Q: What does GGA-PBE give for cubic BN [#216] (uniaxially strained by +1.2% along [110])?
A: The strain energy is 2.321 meV/atom and the tension-positive uniaxial stress is 10.14 GPa.

Task: estimate the WC result for monoclinic Ni₂GeSi [#11] (remark: doubtful: it includes the strain energy of another functional's geometry).
Answer: formation enthalpy -0.44 eV atom⁻¹

Task: estimate the GGA-PBEsol result for monoclinic Ge₂BiSb₃Te₈ [#8] (remark: doubtful: the gap is so narrow that the bands may be crossed or inverted).
Answer: calculated band gap Eg 0.08 eV

Q: What does LAK give for monoclinic TiHfCN [#6] (uniaxially strained by +0.8% along [001])?
A: The density of electronic states g(E) within roughly 0.4 eV on either side of the Fermi level is 0.284 states/eV per atom.

Q: What does GFN1-xTB (tight binding) give for monoclinic PtCoNi₂Si₄ [#6] (uniaxially strained by +1.6% along [010]) (remark: doubtful: it relaxed to a cell whose proportions differ from the given one's by over 8%)?
A: The mean atomic volume is 14.0 Å^3/atom.

Q: What does revPBE+D3 give for trigonal Sr₂CaO₃ [#164] (-2.4% isotropic strain within the (0001) plane)?
A: The wavenumber of the lowest-lying optical phonon at the Brillouin zone centre (negative if imaginary) is 104.1 cm^-1.

Q: What does r²SCAN give for cubic ScH₂ [#225] (at the lattice parameters of LuH₂)?
A: The density of electronic states g(E) within roughly 0.2 eV on either side of the Fermi level is 0.261 states/eV per atom and the Fermi velocity averaged over the Fermi surface is 5.301 10⁵ m/s.

Measurements on SnO2 (P42/mnm) find a volume of 11.92 Å³/atom (diffraction).
Q: What does GGA-PBE give for cubic SnO₂ [#227]?
A: The mean atomic volume is 29.5 Å^3/atom.

Task: estimate the optB88-vdW result for monoclinic Sn₂Ge₃Si₃ [#8].
Answer: density of electronic states g(E) within roughly 0.2 eV on either side of the Fermi level 0.046 states/eV per atom

Task: estimate the BLYP result for monoclinic Cd₂SSe [#8] (remark: doubtful: it includes the strain energy of another functional's geometry).
Answer: relative energy taking the Cm atomic ordering with 44% unlike-species pairs as zero 1.315 meV/atom

Q: What does MACE-MPA-0 (machine-learned potential) give for trigonal Ba₂TiMoS₆ [#164]?
A: The formation enthalpy is -1.42 eV atom⁻¹.

Task: estimate the PET-MAD-S 1.6 (machine-learned potential) result for trigonal Zn₃Hg₃Se₂Te₄ [#156] (remark: without LO-TO splitting).
Answer: maximum zone-center phonon frequency (no LO-TO splitting) 212 cm^-1

Q: What does r²SCAN give for monoclinic Nb₄Ta₂C₃ [#12]?
A: The density is 10.13 g/cm^3, the average nearest-neighbor distance is 2.191 Å, the a-axis lattice constant is 16.25 Å, the b is 3.127 Å, the unit-cell parameter c is 4.966 Å and the cell angle beta (conventional cell) is 90.02 deg.

Q: What does HSE06 give for orthorhombic HfGe₃O₈ [#71] (at the lattice parameters of TiGe₃O₈)?
A: The calculated band gap Eg is 3.68 eV.

Q: What does GGA-PBE give for NaAgNb2O6 [R3]?
A: The calculated minimum direct band gap is 2.049 eV.

Task: estimate the GGA-PBEsol result for monoclinic ScAlGa₂N₄ [#6].
Answer: mean atomic volume 11.8 Å^3/atom